Computed values

tetragonal HfTi$_{2}$Ge [P4$_{2}$/n], no spin
functional: r²SCAN+rVV10
density: 8.08 g/cm³
cohesive energy: 5.63 eV/atom
states at Fermi level: 0.994 per eV per atom

TlBi2 [P6/mmm]
functional: r²SCAN+rVV10
net magnetic moment: 0.00 μB per atom

orthorhombic Sc$_{2}$NiSi$_{3}$ [Pmmn]
functional: DFT (r2SCAN)
density: 4.07 g/cm³
energy above competing phases: 7 meV/atom
cohesive energy: 5.24 eV/atom
states at Fermi level: 0.34 per eV per atom

cubic AgSi$_{15}$C$_{16}$ [I$\bar{4}$3m]
functional: hybrid DFT (HSE06)
calculated band gap: 1.12 eV

KCuZrS3 [Cmcm]
functional: DD-r²SCANH with spin-orbit coupling
calculated band gap: 1.68 eV
lab value: optical gap = 1.4 eV (at an unstated temperature, by diffuse reflectance, on a powder)

tetragonal HfCu$_{4}$Al$_{8}$ [I4/mmm]
functional: DFT (r2SCAN)
bulk modulus: 126 GPa

cubic NbIrZn [F$\bar{4}$3m], (110) facet
functional: DFT (r2SCAN)
surface energy: 1.16 J/m²

cubic RhPd$_{7}$ [Fm$\bar{3}$m]
functional: DFT (r2SCAN)
net magnetic moment: 0.54 μB per atom

monoclinic Ba$_{2}$GeTe$_{2}$Se$_{2}$ [P2$_{1}$/m], (10$\bar{1}$) facet
functional: DFT (r2SCAN)
adsorption energy of whole CH4 in r2SCAN: -0.15 eV

monoclinic TlAs [C2/m], (60$\bar{1}$) facet
functional: RPBE
work function: 3.05 eV

triclinic CuGe$_{12}$Si$_{16}$P$_{3}$ [P1], F$_{i}$ center
functional: the study of a defect (r²SCAN, against HSE06's band edges)
defect's formation energy in mid-gap, under the growth that favours it: 1.71 eV
interstitial's formation energy in mid-gap, from its element: -2.51 eV

tetragonal KNa$_{2}$BN$_{2}$ [I4/mmm]
functional: DD-r²SCANH
calculated band gap: 4.63 eV

alpha-Sr$_{2}$VO$_{4}$, (001) facet, slab: large
functional: RPBE
adsorption energy of N by RPBE: 3.02 eV

orthorhombic Ba$_{4}$As$_{4}$Se$_{11}$ [Pnnm]
functional: r²SCAN+rVV10
bulk modulus: 31 GPa

monoclinic Mg$_{17}$AgAl$_{11}$ [Cm]
functional: RPBE
adsorption energy of N by RPBE: -0.60 eV

In2GeTe [I-42d]
functional: HSE06+D3
volume: 31.2 Å³ per atom

tetragonal Ga$_{2}$GeS [I$\bar{4}$2d]
functional: r²SCAN+rVV10
shear modulus: 39 GPa
Young's modulus: 97 GPa

monoclinic Li$_{2}$NbOF$_{5}$ [Cm]
functional: r²SCAN+rVV10, averaged at 300 K
mean hole mass: 6.04 mₑ

Ti5NbC3 [C2/m], (132) surface
functional: DFT (r2SCAN)
surface energy: 2.02 J/m²

tetragonal ordered Cd$_{0.8}$Zn$_{0.2}$S [I$\bar{4}$], (211) facet
functional: DFT (r2SCAN)
remark: may be polar
surface energy: 0.67 J/m²

Mo7TcS16 [Amm2]
functional: hybrid DFT (HSE06)
calculated band gap: 0.72 eV

triclinic Ca$_{4}$MgAl$_{2}$Si$_{3}$O$_{14}$ [P1], site: Ca1
functional: r²SCAN+U ΔSCF
Stokes shift of Ce³⁺: 0.32 eV

AgCd2GaSe4 [Cm]
functional: the study of doping limits (r²SCAN+rVV10, against HSE06's band edges)
n-type doping limit below the conduction-band bottom: 0.13 eV
p-type doping limit above the valence-band top: 0.20 eV
higher doping limit: 0.20 eV

monoclinic Ba$_{2}$Mn(AsO$_{4}$)$_{2}$ [P2$_{1}$/c]
functional: r²SCAN+U
volume: 16.2 Å³ per atom

monoclinic Cu$_{2}$CdSnTe$_{3}$S [Cm], (010) facet
functional: the study of adsorption in HSE06 (starting from r²SCAN+rVV10's structures)
remark: at this coverage
adsorption energy of CH3 by HSE06: 2.06 eV

cubic Ra$_{2}$LaAsO$_{6}$ [Fm$\bar{3}$m]
functional: DFT-PBEsol
calculated least direct gap: 3.67 eV

tetragonal Ba$_{2}$ZnGe$_{2}$O$_{7}$ [P$\bar{4}$2$_{1}$m]
functional: r²SCAN+rVV10
electrons' distance to the next band at their edge: 2.16 eV
holes' least distance to the next band, among the states near their edge: 0.06 eV
hole mass in the lightest direction: 3.43 mₑ
hole mass in the heaviest direction: 5.25 mₑ
distance from the holes' edge to the other spin's: 0.00 eV
holes' distance to the next band at their edge: 0.34 eV

orthorhombic ZrB [Pnma]
functional: DFT (r2SCAN)
net magnetic moment: 0.00 μB per atom

InB3O6 [P63mc]
functional: DD-r²SCANH with spin-orbit coupling
calculated band gap: 8.87 eV

orthorhombic CsNaS$_{3}$ [Cmc2$_{1}$]
functional: hybrid DFT (HSE06)
formation energy: -0.81 eV per atom

grattarolaite (Fe$_{3}$O$_{3}$(PO$_{4}$)), (31$\bar{4}$2) facet
functional: DFT (r2SCAN)
remark: may be polar
surface energy: 1.19 J/m²

hexagonal Y$_{2}$Ge [P$\bar{6}$2m], (10$\bar{1}$0) facet
functional: the study of a molecule's splitting in DFT (r²SCAN, on a path from the gas that only a learned potential relaxed)
remark: on (10−10)
barrier to splitting gaseous H2 in r2SCAN: 0 eV